Simulation summary

Measurements on Si3N4 (P63/m) find a formation enthalpy of -1.226 eV/atom (powder, 298.15 K, fluorine combustion calorimetry). PBE gives beta-silicon nitride [P6₃/m, hexagonal] (starting from the P63 structure) an energy of formation of -1.10 eV per atom.